[HSE06] YCoAl5 (space group P4/mmm), +3% uniaxial strain along [100]: volume = 17.3 Å³ per atom
[r²SCAN+D3(BJ)] elpasolite InNaRb₂F₆: volume = 15.8 Å³ per atom
[LAK] β-Sn (space group I41/amd), +0.8% biaxial strain in the (100) plane: volume = 30.4 Å³ per atom [measured: unstrained Sn (I41/amd): volume = 27.06 Å³/atom (298 K, diffraction)]
[r²SCAN+D3(BJ)] AuSr₂O₂I (space group R3̄m): volume = 24.5 Å³ per atom
[PBEsol] AuLaOS (space group Cmme): volume = 18.8 Å³ per atom
[vdW-DF-cx] RhPtB₂ (space group I4̄m2), at 4.5 GPa: volume = 13.1 Å³ per atom
[SevenNet-l3i5 (machine-learned potential)] Al₃GaP₃As (space group P3m1): volume = 21.4 Å³ per atom
[Stillinger-Weber (force field)] wurtzite CdTe, at 4 GPa: volume = 30.5 Å³ per atom [measured: CdTe (F-43m) at ambient pressure: volume = 34.01 Å³/atom (diffraction)]
[MACE-MPA-0 (machine-learned potential)] ZnZr3O (space group Pm-3m): volume = 17.1 Å³ per atom
[r²SCAN] Fe₂RuOsP₈ (space group C2/m), -1% uniaxial strain along [001]: volume = 13.6 Å³ per atom
[CHGNet 0.3.0 (machine-learned potential)] scheelite WSrO₄ (space group I4₁/a): volume = 15.3 Å³ per atom
[HSE06] Rh₃Nb₂Mg (space group P4/mmm): volume = 15.2 Å³ per atom
[PBEsol] MgCa₃Se₄ (space group Imm2): volume = 29.3 Å³ per atom
[r²SCAN+rVV10] RhHfSi₂ (space group Pmn2₁): volume = 14.8 Å³ per atom
[OFR2] CrO (space group P4₂/mmc) (remark: not the ground state): volume = 11.4 Å³ per atom
[PBEsol] YGa4N5 (space group I4/m): volume = 10.6 Å³ per atom